When Cs3AuBr2 (I4/mmm) is calculated with rev-vdW-DF2 (remark: without LO-TO splitting), the highest phonon wavenumber at q = 0 (without LO–TO splitting) is 80 cm-1.
We ran r2SCAN+D4 on MgZn2CdS3Se (Cm) and found that its one-third of the trace of the high-frequency dielectric tensor is 5.212 and its n∞ (orientational average) is 2.283.
When MgTa2O6 (P42/mnm) (+1.5% biaxial strain in the (001) plane) is calculated with HSE06, the calculated Eg is 4.37 eV. As measured, MgTa2O6 (P42/mnm) has an optical gap of 4.28 eV (at an unstated temperature, from the absorption edge in transmission, on a single crystal).
When Cd3Zn2Se2Te3 (R3m) is calculated with GGA-PBEsol, the lowest zone-centre optic mode frequency (negative when imaginary) is 21.87 cm-1, the average κL at 300 K is 2.678 W/(m K), the κL perpendicular to c at 300 K is 2.786 W/(m K) and the κl,avg (300 K, no isotope scattering) is 2.713 W/(m K).
We ran r²SCAN on Sc2AgAl (Cmcm) and found that its volumetric mass density is 4.721 g/cc, its average nearest-neighbour interatomic distance is 2.856 angstrom, its lattice parameter a is 6.928 angstrom, its lattice parameter b is 9.654 angstrom, its c-axis length is 4.728 angstrom and its average Al-site bond length (14 nearest neighbors) is 3.136 angstrom.
When V5Pt (C2/m) is calculated with GGA-PBEsol, the incompressibility is 225 GPa.
We ran HSE06 on MgCd2Zn2O5 (R3m) and found that its calculated direct gap Eg,dir is 1.761 eV.
When In3GaP2Sb2 (C2) (+1% biaxial strain in the (100) plane) is calculated with HSE06, the calculated direct gap Eg,dir is 0.731 eV, the strain-induced change in total energy is 1.494 meV per atom and the mean in-plane stress (negative in compression) is 0.833 GPa.
We ran MACE-MPA-0 (machine-learned potential) on CoNiCu (Imm2) and found that its isotropic shear modulus μ (Hill approximation) is 81.58 GPa, its VRH Young's modulus is 211.6 GPa, its νH is 0.297, its aggregate compressional wave velocity VP is 5.634 km s⁻¹, its transverse wave speed cT in a polycrystalline solid is 3.027 km s⁻¹ and its θD from the mean sound velocity is 448.9 K.
When NaMg2AlSe4 (I-42m) is calculated with r²SCAN, the volumetric mass density is 3.275 g/cc, the average nearest-neighbour interatomic distance is 2.490 angstrom, the lattice parameter a is 6.245 angstrom, the c-axis length is 10.78 angstrom and the average Se-site bond length (4 nearest neighbors) is 2.594 angstrom.
We ran GGA-PBEsol on In3NPSb (P3m1) and found that its electrical resistivity at 300 K is 98.3 μΩ-cm.
We ran LAK on KAlH2 (Cmcm) and found that its conduction-band effective mass is 0.31 mₑ.